First-principles data

1. tetragonal ordered ZnSe0.5Te0.5(110) surface in No. 122, film thickness 18.6 Å: HSE06 ionization energy 5.98 eV
2. trigonal Co3 Fe1 Ni8(10-10) surface in No. 162, film thickness 3.7 Å: HSEsol (remark: doubtful: it includes the strain energy of another functional's geometry) surface energy 2.08 J/m2
3. cubic B12 Ca1 Sn1 in No. 225, Al at the B position (Al_B), on 1 of 48 sublattice sites: r²SCAN substitution energy 3.10 eV
4. wurtzite-derived magnesium germanium nitride, Ta at the Ge position (Ta_Ge), on 1 of 8 sublattice sites: r2SCAN+rVV10 net spin moment of the cell 0.926 μB, largest spin moment on one atom 0.531 μB
5. Co3Al3Si in R-3m, neutral Si interstitial, 28-atom cell: r2SCAN+rVV10 (remark: doubtful) net spin moment of the cell 6.36 μB
6. tetragonal Ge1 K2 Mg1 S4(100) surface in No. 121, film thickness 3.8 Å: mBEEF electron affinity 3.09 eV
7. monoclinic Mg1 N6 Ti5(010) surface in No. 12, film thickness 8.9 Å: r²SCAN work function 3.21 eV
8. rhombohedral Cr3 Fe1 Mn2 O8 in No. 166: PBEsol largest spin moment on one atom 3.700 μB
9. tetragonal ordered Cd0.25Zn0.75S in No. 115, Sb at the Zn position (Sb_Zn) (site 1 of 2), on 1 of 12 sublattice sites: DD-RSH-CAM (remark: doubtful) calculated widest gap near the Fermi level 1.229 eV; vs expt.: Cd0.25Zn0.75S (alloy, P63mc): band gap 3.2 eV (film, optical absorption)
10. trigonal As2 Mn1 Sc3 Zr3 in No. 157, neutral antisite Mn on the As sublattice (Mn_As), supercell size: 27 atoms, reference: pure elements: HSE06 (remark: doubtful: it includes the strain energy of another functional's geometry) defect formation energy 1.15 eV
11. trigonal Co3 Fe1 Pd2 in No. 164: PBEsol volume 12.2 Å³/atom
12. orthorhombic B2 Mo5 P1 in No. 69, Se at the P position (Se_P), on 1 of 4 sublattice sites: r2SCAN+SOC (remark: doubtful: it includes the strain energy of another functional's geometry) substitution energy 2.35 eV
13. orthorhombic Co1 Ge2 Y1(100) surface in No. 63, film thickness 8.2 Å: r²SCAN mean distance to the nearest neighbour 2.437 Å, distance between the film's outermost nuclei 6.926 Å, shortest distance between two atoms 2.255 Å
14. YScCSe in R3m, (11-20) surface, 3.6 Å film: LDA ionization energy 3.90 eV
15. La3CuSnSe7 in P63, Br substituting for Se (site 1 of 3), 1 in 14: PBEsol (remark: doubtful: it relaxed to a cell whose proportions differ from the given one's by over 8%) net spin moment of the cell 0.496 μB, largest spin moment on one atom 0.095 μB
16. rhombohedral K4 N6 O12 Ru1 in No. 148, neutral native Ru interstitial (Ru_i), supercell size: 46 atoms, reference: pure elements: AM05 (remark: doubtful: it includes the strain energy of another functional's geometry) defect formation energy 2.19 eV
17. PdAu4Ag3, (100) film, about 10 Å thick ({110} on the underlying tetragonal axes), with Cu for the outermost Ag: HSE06 density of states within about 0.2 eV of the Fermi level 0.210 states/eV per atom
18. Al2Si2P3Br3 in P31m: LDA (remark: doubtful) mean electron mass 1.34 m_e
19. Fe7Ga3 in C2/m: BEEF-vdW (remark: doubtful: it includes the strain energy of another functional's geometry) energy of formation -0.11 eV/atom
20. trigonal ordered Cd0.125Zn0.875S0.875Se0.125 in No. 156, Sb at the Se position (Sb_Se), on 1 of 4 sublattice sites: HSE06 (remark: doubtful) net spin moment of the cell 0.000 μB, largest spin moment on one atom 0.000 μB
21. rhombohedral I2 K1 Tl1(11-20) surface in No. 166, film thickness 9.8 Å: r²SCAN ionization energy 5.47 eV
22. orthorhombic Co1 Cu3 Pd2 Sn2 in No. 47: PBEsol density of states within about 0.4 eV of the Fermi level 0.633 states/eV per atom, energy of mixing from Co3Cu3Sn2 and Pd3Cu3Sn2 in the Pmmm structure 26.73 meV/atom
23. orthorhombic B2 Nb1 Ni1(001) surface in No. 62, film thickness 4.1 Å: HSE12 work function 4.70 eV
24. monoclinic Ag2 Co8 Nb5 Ti1 in No. 10: PBEsol density 9.209 g/cm³, mean distance to the nearest neighbour 2.480 Å, lattice constant a 7.329 Å, lattice constant b 4.252 Å, lattice constant c 7.362 Å, β of the conventional cell 109.5 °